Computed values

crystal	symmetry	case	method	remark	result	expt.
Sc$_{3}$C$_{2}$Cl	P$\bar{3}$m1	-	r2SCAN meta-GGA	-	density 3.58 g/cm³; cohesive energy 5.97 eV/atom	-
Al$_{2}$RuRe$_{2}$	I4/mmm	-	r2SCAN meta-GGA	-	net magnetic moment 0.00 μB per atom	-
spinel MgSc2Se4	Fd-3m	neutral Se vacancy	r²SCAN+rVV10	-	energy of a vacancy of the most electronegative element 4.14 eV; change of the net moment by a vacancy 0.00 μB	-
AcCeF$_{6}$	P2$_{1}$/m	-	GGA-PBEsol	the magnetic order is undecided	largest atomic moment 0.94 μB; magnetisation 0.10 T; lead of parallel spins over the best other order 0.0 meV per magnetic atom	-
FeSrIO$_{6}$	P312	-	r2SCAN meta-GGA	-	volume 13.9 Å³ per atom	-
ThLiCs$_{2}$Br$_{6}$	R$\bar{3}$m	-	r²SCAN+rVV10	-	density 4.71 g/cm³; energy above competing phases 106 meV/atom; cohesive energy 3.70 eV/atom	-
Ir$_{2}$NdK$_{3}$O$_{9}$	P6$_{3}$/mmc	-	r2SCAN meta-GGA	4f moments left out	net magnetic moment 0.00 μB per atom	-
thorium nitride bromide	P4/nmm	no spin	r2SCAN meta-GGA	-	bulk modulus 36 GPa	-
cobalt(II) pyrovanadate	C2/c	-	r²SCAN+U	-	volume 13.4 Å³ per atom	Co2V2O7 (P21/c): volume = 11.71 Å³/atom (diffraction)
zinc(II) bromide	R$\bar{3}$m	-	r²SCAN+rVV10	-	net magnetic moment 0.00 μB per atom	-
La$_{3}$BaO$_{4}$N	Cmc2$_{1}$	-	GGA-PBE	-	formation energy -2.72 eV per atom	-
CoMgO$_{2}$	Fd$\bar{3}$m	-	r²SCAN+U	the magnetic order is undecided	largest atomic moment 2.62 μB; magnetisation 0.92 T; lead of parallel spins over the best other order 0.0 meV per magnetic atom	-